Computed values

Formula & Symmetry & System & lab value & Functional & Remark & Result \\
\hline
monoclinic Sc$_{2}$Ti$_{2}$Se$_{7}$ & C2/m & - & - & MACE-MPA-0 (machine-learned potential) & - & compression modulus 31 GPa \\
cubic Nb$_{4}$CN$_{3}$ & Pm$\bar{3}$m & - & - & r²SCAN & - & cell volume per atom 11 A^3/atom \\
ScB3O6 & C2 & - & - & GGA-PBE & doubtful & conduction-band effective mass 2.75 m0 \\
rhombohedral YInN$_{2}$ & R$\bar{3}$m & - & - & GGA-PBEsol & doubtful: it includes the strain energy of another functional's geometry & formation energy per atom -0.9 eV atom⁻¹ \\
monoclinic HfO$_{2}$ & - & - & - & GGA-PBE & - & shortest center-to-vertex distance in the Hf coordination polyhedron 2.052 Å; d$_{max}$ from Hf to its first coordination shell 2.271 Å \\
rhombohedral InSbSTe$_{2}$ & R3m & - & - & r²SCAN+rVV10 & without LO-TO splitting & top zone-centre optical mode 204 cm⁻¹ \\
Ga2SSeTe & - & sheet & - & GGA-PBEsol & - & N(E) within ~0.2 eV of E$_{F}$ 0.247 states/eV per atom \\
tetragonal Pt$_{2}$Si & I4/mmm & +1.5% uniaxial strain along [001] & unstrained Pt2Si (I4/mmm): volume = 15.49 Å³/atom (diffraction) & GGA-PBE & - & cell volume per atom 16 A^3/atom \\
cinnabar HgTe & - & - & HgTe (cubic, F-43m): electron mass = 0.03 m_e & LDA & doubtful & conduction-band effective mass 0.65 m0 \\
orthorhombic BaSrZr$_{2}$O$_{6}$ & Cmmm & - & - & GGA-PBE & - & formation energy per atom -3.3 eV atom⁻¹ \\
Ge2Ga2Te5 & P-3m1 & - & - & MS2 & - & N(E) within ~0.2 eV of E$_{F}$ 0.351 states/eV per atom \\
orthorhombic ZrHf$_{2}$O$_{6}$ & C222 & on the lattice of GeHf2O6 & - & MACE-MPA-0 (machine-learned potential) & - & softest optical mode frequency at q = 0 (negative if unstable) -167.0 cm⁻¹ \\